Within PBEsol, SnSi2O6 (C2/c) (-0.5% equibiaxial strain in (100)) is found to have a volume of 12 Å³ per atom.

Within PBE+D3(BJ), Se (P3_221) (at a pressure of 4.5 GPa) is found to have a volume of 22 Å³ per atom. As measured, Se (P21/c) at ambient pressure has a volume of 28.47 Å³/atom (173 K, diffraction).

BaSrNb2O6 (P4/mmm) (+3% equibiaxial strain in (100)) was studied in AM05, where its density of states within about 0.2 eV of the Fermi level equals 0.277 states/eV per atom.

GeSi2 (Imma) (at 1.5 GPa) was studied in LDA, where its hole mass (harmonic mean over directions) equals 0.184 m_e.

A sheet of WS2 (-1% biaxial strain in its plane) was studied in PBE, where its electron affinity equals 3.7 eV.

LaBiAl2O6 (P4_2/mcm) (at a pressure of 8 GPa) was studied in PBEsol, where its change in volume equals -3.669 %.

MgScGaC2 (P-4m2) was studied in PBEsol (remark: without LO-TO splitting), where its highest zone-center phonon frequency equals 532 cm⁻¹.

CdCo2SnO6 (R3) was studied in HSEsol, where its calculated smallest direct gap equals 3.352 eV.

Within PBEsol, KLaHfTiO6 (F-43m) (at a pressure of 12 GPa) is found to have a mean electron effective mass of 0.56 electron masses.

YNi4B (P6/mmm) was studied in PET-OMat-S (machine-learned potential), where its formation energy equals -0.5 eV per atom.

Within rVV10, litharge-type SnO is found to have a volume of 19 Å³ per atom. Experiment gives it a volume of 18.13 Å³/atom (296 K, diffraction).

BiScO3 (R3c) (at 5 GPa) was studied in GW (G0W0 from PBEsol), where its calculated band gap equals 4.1 eV.